InGa2P3 [Pmn21] was studied in RS-DDH, where its theoretical maximum gap around the Fermi energy equals 1.869 eV and its theoretical HOMO-LUMO gap equals 1.869 eV.
Within hybrid DFT (HSE06), Pb-site Na (NaPb) (6-fold site) in red lead (Pb3O4) (1 of 12 replaced) is found to have a theoretical maximum gap around the Fermi energy of 1.544 eV and a theoretical HOMO-LUMO gap of 0.000 eV. In experiments on undoped Pb3O4 (P42/mbc), the band gap is 2.1 eV (powder, optical).
Within B3LYP, Mo-site vanadium (next to 3 S and 3 Se) in W2Mo2S5Se3 [Cm] (1 of 4 replaced) is found to have a theoretical maximum gap around the Fermi energy of 0.614 eV and a theoretical HOMO-LUMO gap of 0.000 eV.
chalcopyrite CuGaTe2 [I-42d] was studied in r2SCANh, where its theoretical maximum gap around the Fermi energy equals 1.340 eV and its theoretical HOMO-LUMO gap equals 1.340 eV. In the lab, it shows a band gap of 1.23 eV (chalcopyrite).
Mg2CdZnTe4 [Amm2] was studied in DFT (PBEsol), where its theoretical maximum gap around the Fermi energy equals 1.351 eV and its theoretical HOMO-LUMO gap equals 1.351 eV.
Within HSE06+D3(BJ), a neutral vacant Sb site (VSb) (site 2 of 3) in ScSb3Se6 [Cm] (30-atom host supercell) (remark: doubtful: a missing or small moment may come from starting with too little spin, or none) is found to have a theoretical maximum gap around the Fermi energy of 0.725 eV and a theoretical HOMO-LUMO gap of 0.000 eV.
Within rVV10, a neutral vacant Al site (VAl) in Ga3AlSe2S2 [P3m1] (32-atom host supercell) (remark: doubtful: the moment doesn't fit the electron count, so bands are partly filled on this k-mesh) is found to have a theoretical maximum gap around the Fermi energy of 0.622 eV and a theoretical HOMO-LUMO gap of 0.000 eV.
Within GW (G0W0 from r2SCAN), Sn-site Ga (GaSn) (3-fold site) in Sn3O4 [P2_1/c] (1 of 12 replaced) is found to have a theoretical maximum gap around the Fermi energy of 1.310 eV and a theoretical HOMO-LUMO gap of 1.310 eV. Experiment gives Sn3O4 (P21/c) a band gap of 2.46 eV (powder, nanostructure, UV-vis diffuse reflectance).
Within hybrid DFT (HSE06), P-site Te (TeP) (site 1 of 5) in BeP2 [C2/c] (1 of 16 replaced) is found to have a theoretical maximum gap around the Fermi energy of 1.268 eV and a theoretical HOMO-LUMO gap of 0.000 eV.
La substituting for Y in Y2CoS2Te2O14 [P-1] (1 in 4) was studied in hybrid DFT (HSE06), where its theoretical maximum gap around the Fermi energy equals 4.651 eV, its theoretical HOMO-LUMO gap equals 4.651 eV, its net μ_spin per cell equals 6 Bohr magnetons and its largest on-site spin moment equals 2.698 Bohr magnetons.
Within HISS, Ru substituting for Zr in monoclinic ZrO2 [P21/c] (6.25% Ru) is found to have a theoretical maximum gap around the Fermi energy of 3.493 eV, a theoretical HOMO-LUMO gap of 3.493 eV, a net μ_spin per cell of 2 Bohr magnetons and a largest on-site spin moment of 1.346 Bohr magnetons. When undoped ZrO2 (P21/c) is measured, the band gap is 5.3 eV.
Within hybrid DFT (HSE06), wolframite NiWO4 (remark: not the ground state) is found to have a theoretical maximum gap around the Fermi energy of 3.467 eV, a theoretical HOMO-LUMO gap of 3.467 eV and a largest on-site spin moment of 1.747 Bohr magnetons. Experimentally, it has a band gap of 2.97 eV (wolframite) and an ordered moment of 2.25 μB (for Ni, by neutron diffraction, on a single crystal).
delafossite ScCuO2 [R-3m] was studied in HLE17, where its theoretical maximum gap around the Fermi energy equals 2.907 eV and its theoretical HOMO-LUMO gap equals 2.907 eV. Measurements on it find an optical gap of 3.88 eV (3-layer polytype, powder, UV-vis absorption spectra).
K-site Ba (BaK) (site 1 of 2) in FrK3Cl4 [Cmmm] (1 of 12 replaced) was studied in hybrid DFT (HSE06), where its theoretical maximum gap around the Fermi energy equals 5.668 eV and its theoretical HOMO-LUMO gap equals 0.000 eV.
Nb substituting for Ti (site 1 of 3) in Ti5Pt5Ge2Si3 [Imm2] (1 in 10) was studied in optPBE-vdW, where its theoretical maximum gap around the Fermi energy equals 0.904 eV and its theoretical HOMO-LUMO gap equals 0.000 eV.
Within DFT (r2SCAN), Zn-site Pb (PbZn) (6-fold site) in Zn2Mo3O8 [P6_3mc] (1 of 4 replaced) (remark: doubtful: this method may have relaxed the cell to another structure than the given one) is found to have a theoretical maximum gap around the Fermi energy of 0.824 eV and a theoretical HOMO-LUMO gap of 0.824 eV. When undoped Zn2Mo3O8 (polar hexagonal A2Mo3O8 (kamiokite type), P63mc) is measured, the band gap is 1.75 eV (single crystal, optical transmittance).
Si-site Pt (PtSi) in Ba3SiO5 [I4/mcm] (1 of 4 replaced) was studied in hybrid DFT (HSE06), where its theoretical maximum gap around the Fermi energy equals 1.823 eV, its theoretical HOMO-LUMO gap equals 1.576 eV, its net μ_spin per cell equals 2 Bohr magnetons and its largest on-site spin moment equals 0.848 Bohr magnetons.
Within HSEsol, O-site C (CO) (4-fold site) in perovskite YGaO3 (1 of 24 replaced) is found to have a theoretical maximum gap around the Fermi energy of 2.416 eV, a theoretical HOMO-LUMO gap of 2.416 eV and a net μ_spin per cell of 2 Bohr magnetons.
Mn-site Fe (FeMn) in a sheet of Mn2NiO8 (1 of 6 replaced) was studied in DFT (r2SCAN), where its theoretical maximum gap around the Fermi energy equals 0.549 eV and its theoretical HOMO-LUMO gap equals 0.000 eV.
Within r2SCAN+rVV10, P substituting for O (site 2 of 2) in Sc3AlO6 [R-3] (1 in 24) is found to have a theoretical maximum gap around the Fermi energy of 1.952 eV and a theoretical HOMO-LUMO gap of 0.954 eV.
Neutral O at an interstitial site (O_{i}) in ScInGaN3 [C2] (36-atom host supercell) was studied in DFT (r2SCAN), where its theoretical maximum gap around the Fermi energy equals 2.389 eV and its theoretical HOMO-LUMO gap equals 2.389 eV.
Within DFT (r2SCAN), a neutral Ge-on-S antisite defect (GeS) (site 1 of 2) in Ge4S2SeTe [R3m] (32-atom host supercell) is found to have a theoretical maximum gap around the Fermi energy of 0.251 eV and a theoretical HOMO-LUMO gap of 0.000 eV.
GaAl4P2As3 [Imm2] was studied in DD-r2SCANH, where its theoretical maximum gap around the Fermi energy equals 2.209 eV and its theoretical HOMO-LUMO gap equals 2.209 eV.
Within r2SCANh, F-site Cl (Cl_{F}) (site 1 of 5) in NaHf2VF11 [C2/m] (1 of 22 replaced) is found to have a theoretical maximum gap around the Fermi energy of 3.408 eV, a theoretical HOMO-LUMO gap of 3.132 eV, a net μ_spin per cell of 6 Bohr magnetons and a largest on-site spin moment of 2.443 Bohr magnetons.